HSE06 predicts that AlGaN5ScY2 in Cm, no. 8 has a V/N of 13.9 A^3/atom.
TM gives BaNpO3 in Pm-3m, no. 221 a V/N of 16.9 A^3/atom.
r2SCAN predicts that chromium dinitride in P-6m2, no. 187 has a V/N of 7.9 A^3/atom.
r2SCAN predicts that magnesium orthostannate in C2/m, no. 12 has a V/N of 11.4 A^3/atom.
SevenNet-0 (machine-learned potential) gives Sc6SnGeS4 in C2/m (-2% uniaxial strain along [010]) a V/N of 19.6 A^3/atom.
PBEsol predicts that AgZn5 in Cmmm has a V/N of 14.4 A^3/atom.
PBEsol predicts that BiTl3 in P63/mmc, no. 194 has a V/N of 32.5 A^3/atom.
HSE06 predicts that Co3Fe5 in Pmm2, no. 25 has a V/N of 12.4 A^3/atom.
HSE06 predicts that FK3O4W in P-43m, no. 215 has a V/N of 20.5 A^3/atom.
r2SCAN+D4 predicts that AgBiCu2Se4 in I-42m, no. 121 has a V/N of 24.6 A^3/atom.
CHGNet 0.3.0 (machine-learned potential) gives ordered Mg0.25Cd0.75Se in C2/m, no. 12 (uniaxial [100] strain of +3%) a V/N of 23.6 A^3/atom.
HSE06 predicts that C14 TiCr2 in P63/mmc (-3% biaxial strain in the (0001) plane) has a V/N of 12.6 A^3/atom. Experiment gives unstrained TiCr2 (P63/mmc) a volume of 14.05 Å³/atom (diffraction).